Task: estimate the r2SCAN result for Na2BSO4F3 [P-1].
Answer: cell volume per atom 11.8 Å^3/atom

Task: estimate the r2SCAN result for Lu2Ru [I4/mcm].
Answer: cell volume per atom 22.4 Å^3/atom

Q: What does r2SCAN give for pyrochlore Ca2Ir2O7?
A: The cell volume per atom is 12.0 Å^3/atom.

Q: What does r2SCAN give for Mn2InSn [I4mm]?
A: The cell volume per atom is 19.9 Å^3/atom.

Task: estimate the r2SCAN+rVV10 result for In3AlP4 [I-42m].
Answer: cell volume per atom 24.1 Å^3/atom

Task: estimate the r2SCAN result for Sc4Ir7Si6 [Im-3m].
Answer: cell volume per atom 15.2 Å^3/atom

Task: estimate the r2SCAN result for Ga4GeSb2Se [I-42m].
Answer: cell volume per atom 26.3 Å^3/atom

Task: estimate the HSE06 result for SrLaMnSbO6 [Pc].
Answer: cell volume per atom 13.2 Å^3/atom

Q: What does r2SCAN+rVV10 give for Cu3MoSe4 [P-43m]?
A: The cell volume per atom is 21.7 Å^3/atom.

Task: estimate the r2SCAN result for Na4RuO4 [I4/m].
Answer: cell volume per atom 13.1 Å^3/atom

Q: What does r2SCAN give for La2OsB10 [Pbam]?
A: The cell volume per atom is 11.0 Å^3/atom.

Q: What does r2SCAN give for Zr5NiSb3 [P63/mcm]?
A: The cell volume per atom is 20.6 Å^3/atom.

Task: estimate the r2SCAN+rVV10 result for realgar (As4S4) [P21/c].
Answer: cell volume per atom 24.9 Å^3/atom
In the lab, As4S4 (P21/c) shows a volume of 25.03 Å³/atom (293 K, diffraction).

Q: What does r2SCAN+rVV10 give for nepheline (KNa3Al4Si4O16)?
A: The cell volume per atom is 12.6 Å^3/atom.
As measured, KNa3Al4Si4O16 (P63) has a volume of 13.02 Å³/atom (diffraction).

Task: estimate the r2SCAN result for CaRh6Si3As [P-6m2].
Answer: cell volume per atom 14.7 Å^3/atom

Task: estimate the r2SCAN result for LaRhTe [F-43m].
Answer: cell volume per atom 25.5 Å^3/atom